Computed values

| Compound | Space group | System | Method | Remark | Result | measured |
|---|---|---|---|---|---|---|
| MnPd$_2$Ga | I4/mmm | - | MACE-MPA-0 (machine-learned potential) | without LO-TO splitting | top zone-centre optical mode 207 cm⁻¹ | - |
| Ta$_2$MoFe | Fm$\bar{3}$m | - | LDA | - | formation energy per atom -0.21 eV atom⁻¹ | - |
| Sc$_5$IrGa$_2$ | I4/mmm | - | MACE-MPA-0 (machine-learned potential) | - | formation energy per atom -0.52 eV atom⁻¹ | - |
| Fe$_7$Ge | I4/mmm | - | TASK | - | net magnetization 2.38 μB/atom | - |
| V$_2$IrRh | Cmmm | +3.6% shear strain between [100] and [001] | PET-MAD-S 1.6 (machine-learned potential) | - | energy relative to the unstrained structure 4.703 meV atom⁻¹; shearing stress 3.100 GPa | - |
| NbRuCu | I4mm | - | r2SCAN | - | formation energy per atom -0.13 eV atom⁻¹ | - |
| SrCaAgMg | Cm | - | PBEsol | - | formation energy per atom -0.15 eV atom⁻¹ | - |
| BaNiCu$_2$ | R3m | - | PET-OMat-S (machine-learned potential) | - | formation energy per atom -0.02 eV atom⁻¹ | - |
| SnBeS$_2$ | R$\bar{3}$m | at 1.5 GPa | r2SCAN+rVV10 | - | DOS near E$_F$ (about ±0.2 eV) 0.147 states/eV per atom | - |
| ZnTa4In5 | P4/mmm | - | r2SCAN+SOC | - | DOS near E$_F$ (about ±0.2 eV) 0.515 states/eV per atom | - |
| TaCoIr | Pmm2 | - | r2SCAN | - | formation energy per atom -0.39 eV atom⁻¹ | - |
| Ta$_2$Cd | Fmmm | - | PBEsol | - | incompressibility 159 GPa | - |
| Mg$_5$MnPt$_6$ | Immm | - | PBEsol | not the ground state | lowest Γ-point phonon frequency excluding acoustic modes (imaginary reported as negative) 82.18 cm⁻¹ | - |
| Ge$_4$Si$_3$C | R3m | -3% biaxial strain in the (11-20) plane | r2SCAN | - | mean atomic volume 18.2 Å³/atom | - |
| Li2AgAsI6 | R-3 | at 6 GPa | PBEsol | - | computed bandgap 1.65 eV | - |
| LaLuH$_2$O$_2$S$_2$ | Pm | - | HSE06 | - | avg. NN distance at the La site (3 neighbors) 2.491 angstrom | - |
| Na$_2$SrBe$_2$F$_8$ | R$\bar{3}$m | - | r2SCAN+rVV10 | doubtful | directional harmonic mean hole mass ⟨1/m$_h$*⟩⁻¹ 5.051 m₀ | - |
| Co$_2$SSe$_2$ | R$\bar{3}$m | on the lattice of Mn2SSe2 | rev-vdW-DF2 | - | average distance from each atom to its closest neighbor 2.379 angstrom; avg. NN distance at the Co site (6 neighbors) 2.399 angstrom | - |
| RbCuF$_6$ | R$\bar{3}$ | - | HSE06 | - | computed min. direct gap 2.785 eV | - |
| Ta$_2$MoO$_8$ | Cmm2 | - | v2-sregTM | - | optical absorption threshold at 10 per micron 2.676 eV; optical reflectivity at a wavelength of 589 nm 23.17 %; RI at 589 nm 2.856; k (589 nm) 0.045; RI at 193 nm 1.644; k (193 nm) 1.183 | - |
| Sr$_3$BiO$_6$ | R$\bar{3}$ | -1% uniaxial strain along [0001] | r2SCAN | - | mean atomic volume 16.4 Å³/atom | - |
| Hf$_4$SnS$_3$Se$_7$ | P3m1 | - | BEEF-vdW | doubtful: it includes the strain energy of another functional's geometry | formation energy per atom -1.18 eV atom⁻¹ | - |
| RbBi$_2$NbSe$_6$ | C2/m | - | SevenNet-l3i5 (machine-learned potential) | - | formation energy per atom -0.62 eV atom⁻¹ | - |
| Zr$_2$VN$_3$ | Immm | - | PBEsol | - | DOS near E$_F$ (about ±0.2 eV) 0.499 states/eV per atom; spin polarization near E$_F$ 23.85 %; largest atomic spin magnetic moment 1.106 μB | - |
| 4H-SiC | P63mc | started as P63mc (form 2) | MS-B86bl | - | computed bandgap 2.41 eV | band gap = 3.26 eV (4H, indirect) |
| Ti$_3$Sn | Pm$\bar{3}$m | -1.2% biaxial strain in the (110) plane | PBEsol | doubtful | Fermi-surface average of v$_F$ 1.931 10⁵ m/s | - |
| PdTe2 | Pa-3 | - | PET-MAD-S 1.6 (machine-learned potential) | - | mean atomic volume 25.3 Å³/atom | PdTe2 (P-3m1): volume = 23.90 Å³/atom (113 K, diffraction) |
| In$_2$AlPAs$_2$ | P3m1 | at 6 GPa | HSE06 | - | computed bandgap 1.64 eV | - |
| γ-TiAl | - | +0.75% uniaxial strain along [110] | MACE-MPA-0 (machine-learned potential) | - | energy relative to the unstrained structure 0.307 meV atom⁻¹; uniaxial stress σ (positive in tension) 0.810 GPa | - |
| TaMoAuAl$_5$ | Pmm2 | - | HSE06 | - | lowest Γ-point phonon frequency excluding acoustic modes (imaginary reported as negative) 86.94 cm⁻¹ | - |
| YNiCuZn | R3m | - | SOGGA11 | - | mean atomic volume 18.5 Å³/atom | - |
| BaAgGa3 | I4mm | - | PET-OMat-S (machine-learned potential) | - | formation energy per atom -0.37 eV atom⁻¹ | - |